Simulation summary

1. (112) TiMoSb$_{3}$ surface in #116: DFT (r2SCAN) surface energy 0.96 J/m2
2. lutetium sulfide in #167, carriers: electrons, per-atom: 0.1: DFT (r2SCAN) superconducting temperature with 0.1 electrons per atom in r2SCAN 2.6 K, superconducting temperature by anisotropic theory with 0.1 electrons per atom in r2SCAN 2.7 K, electron-phonon coupling λ with 0.1 electrons per atom in r2SCAN 0.56, logarithmic mean energy of the phonons that couple with 0.1 electrons per atom in r2SCAN 13.7 meV
3. Mg$_{6}$Cr$_{2}$S$_{9}$ in #162: hybrid DFT (HSE06) computed band gap 2.39 eV
4. MgBeMn2Ga4Mo3O16 in P3m1, (11-20) surface: DFT (r2SCAN) surface energy 1.44 J/m2
5. Na$_{7}$CN$_{2}$ in #164: DFT (r2SCAN) net moment 0.00 μB/atom
6. ZrRuOsSn in #216, temperature: 300: r2SCAN+rVV10 lattice thermal conductivity in its best direction at 300 K by the Boltzmann equation in r2SCAN 19.42 W/(m K), mean lattice thermal conductivity with one isotope of each element at 300 K by the Boltzmann equation in r2SCAN 22.45 W/(m K), share of the heat-carrying phonons' scattering that is by four-phonon collisions at 300 K by the Boltzmann equation in r2SCAN 6.6 %, free path beyond which half of the heat is carried at 300 K by the Boltzmann equation in r2SCAN 34.1 nm, lattice thermal conductivity along a at 300 K by the Boltzmann equation in r2SCAN 19.42 W/(m K), lattice thermal conductivity along b at 300 K by the Boltzmann equation in r2SCAN 19.42 W/(m K)
7. ordered Cs$_{0.5}$Na$_{0.5}$GaSb$_{4}$ in #31, temperature: 600, bands: hse06, carriers: electrons, doping: 19: strained cells' stresses (r2SCAN+rVV10) longitudinal modulus, as AMSET was given it 46 GPa
8. ordered W$_{0.5}$Mo$_{0.5}$S$_{2}$ in #164: hybrid DFT (HSE06) computed least direct gap 1.89 eV; vs lab value: W0.5Mo0.5S2 (alloy, P63/mmc): smallest direct gap = 1.92 eV (80 K, reflectance)
9. Li$_{4}$Al$_{2}$Ti$_{5}$Nb$_{4}$O$_{25}$ in #36: DFT (r2SCAN) net moment 0.00 μB/atom
10. Li$_{2}$ZnNi$_{2}$TiO$_{6}$ in #12: DFT (r2SCAN) shear modulus 92 GPa, Young's modulus 231 GPa
11. Rb11Bi5O12 in Cm: r2SCAN+rVV10 bulk modulus 27 GPa
12. V$_{3}$B$_{4}$ in #71: phonons alone in r2SCAN, at 300 K mean free path of electrons at 300 K in r2SCAN 9.8 nm